First-principles data

Sn4GeSi3 in No. 25, -1.2% biaxial strain in the (010) plane; PET-OMat-S (machine-learned potential); E(ε) − E(0): 2.974 meV atom⁻¹; ⟨σ∥⟩ (tension positive): -1.360 GPa
In4S3Se3 in No. 155; DFT-r2SCAN; modulus of rigidity (Hill average): 22.70 GPa; modulus of elasticity (Hill average): 61.77 GPa; elastic stiffness constant C11: 115.1 GPa; elastic stiffness constant C12: 67.77 GPa; elastic stiffness constant C13: 48.67 GPa
B2NP in No. 156; DFT-PBE; incompressibility: 214 GPa
AlW2Mo3 in No. 6; DFT-PBEsol; density of states within about 0.2 eV of the Fermi energy: 0.548 states/eV per atom
NiAs-type PtBi; optB88-vdW; average volume per atom: 24.5 Å³ per atom [experimental value: volume 22.13 Å³/atom (diffraction)]
TiW3CN3 in No. 156; DFT-r2SCAN (remark: doubtful: it includes the strain energy of another functional's geometry); E_f: -0.54 eV atom⁻¹
BaTiO3 in No. 38, +2.4% biaxial strain in the (001) plane; DFT-PBEsol; harmonic average of the effective mass of holes over crystal directions: 1.211 mₑ; E(ε) − E(0): 14.44 meV atom⁻¹; ⟨σ∥⟩ (tension positive): 7.397 GPa
K4ZnP2 in No. 166; DFT-PBE; lattice constant a: 5.675 Å; length of lattice vector c: 26.32 Å; ρ: 1.925 g cm⁻³; average nearest-neighbor distance: 2.852 Å [experimental value: a = 5.664, c = 26.101 Å (diffraction)]
Fe12Pt3Pd in No. 139, +1% uniaxial strain along [001]; DFT-PBEsol; average volume per atom: 12.4 Å³ per atom
Mn2Fe3Pd7 in No. 69, on the lattice of Mn2Fe3Ni7; DFT-r2SCAN (remark: doubtful: it relaxed to a cell whose proportions differ from the given one's by over 8%); magnetization M: 1.57 Bohr magnetons per atom
NiAl2 in No. 164, +0.5% biaxial strain in the (0001) plane; SevenNet-0 (machine-learned potential) (remark: without LO-TO splitting); highest-frequency Γ mode without LO–TO splitting: 399 cm⁻¹
SnSiGe in No. 8, +0.8% biaxial strain in the (100) plane; DFT-PBE (remark: without LO-TO splitting); highest-frequency Γ mode without LO–TO splitting: 373 cm⁻¹
ZrIr4Zn in No. 216, at 6 GPa; DFT (LDA); lattice constant a: 7.197 Å; ρ: 16.49 g cm⁻³; average nearest-neighbor distance: 2.684 Å; shortest bond length from Zn to its first coordination sphere: 2.982 Å; largest Zn–ligand distance in the first coordination shell: 3.116 Å; ΔV/V: -2.105 %
In3MnNi2O9 in No. 63; PBE+U; highest spin moment of any atom: 2.600 Bohr magnetons
InGaAl2O6 in No. 8, -3% biaxial strain in the (010) plane; DFT-PBEsol; largest Ga–ligand distance in the first coordination shell: 2.097 Å; out-of-plane strain normal to (010): 2.084 %
TiSi5C6 in No. 156, -0.5% uniaxial strain along [11-20]; DFT-PBEsol; calculated minimum vertical band gap: 1.368 eV
KAuS in No. 63, -1.6% uniaxial strain along [001]; DFT-PBEsol; harmonic average of the effective mass of holes over crystal directions: 0.832 mₑ
In4BP3Sb2 in No. 160; DFT-PBEsol; density of states within about 0.2 eV of the Fermi energy: 0.162 states/eV per atom
Hf3Ta3Al2C4 in P3m1; DFT-r2SCAN; ρ: 11.51 g cm⁻³; average nearest-neighbor distance: 2.335 Å; lattice constant a: 3.201 Å; length of lattice vector c: 19.19 Å; average distance from the Hf site to its 3 nearest neighbors: 2.223 Å
SiO2 in I41/amd, -0.8% uniaxial strain along [100]; DFT-PBE; lowest zone-center optical phonon frequency (negative if imaginary): 332.9 cm⁻¹
Ta3NbC4 in No. 166; DFT-PBE; calculated bandgap energy: 0.00 eV
Ba3V2O7 in I4/mmm; DFT-HSE06; highest spin moment of any atom: 0.811 Bohr magnetons
SnS2 in No. 227, +2% uniaxial strain along [110], other dimensions held; PET-MAD-S 1.6 (machine-learned potential); E(ε) − E(0): 2.484 meV atom⁻¹; uniaxial normal stress (compression negative): 1.673 GPa
IrPtCu9Al in No. 44, -1.5% biaxial strain in the (001) plane; PW91; calculated bandgap energy: 0.00 eV
WP in No. 187; DFT-PBEsol; density of states within about 0.2 eV of the Fermi energy: 0.379 states/eV per atom; mean Fermi velocity ⟨vF⟩: 6.871 10⁵ m/s
HfC in No. 186; DFT-PBE; average volume per atom: 15.7 Å³ per atom
Hf2ZrVO8 in No. 65, -2.4% biaxial strain in the (001) plane; SCAN; magnetization M: 0.08 Bohr magnetons per atom
TiTaGe2 in No. 25, +3.6% biaxial strain in the (001) plane, other dimensions held; DFT-PBE; calculated bandgap energy: 0.00 eV
Ga2ScB3N6 in No. 156; PET-MAD-S 1.6 (machine-learned potential); average volume per atom: 9.1 Å³ per atom
Ni3Cu3Sb2 in No. 25; DFT (LDA); ρ: 9.864 g cm⁻³; average nearest-neighbor distance: 2.548 Å; lattice constant a: 4.233 Å; b lattice parameter: 5.317 Å; length of lattice vector c: 4.564 Å; average Ni-site bond length (first coordination sphere): 2.609 Å
willemite-II Si3N4; MACE-MPA-0 (machine-learned potential); incompressibility: 259 GPa [experimental value: Si3N4 (P63/m): bulk modulus 259 GPa (single crystal, from elastic constants measured by Brillouin scattering)]
InSbAl2N4 in Pm; PET-MAD-S 1.6 (machine-learned potential); average volume per atom: 13.4 Å³ per atom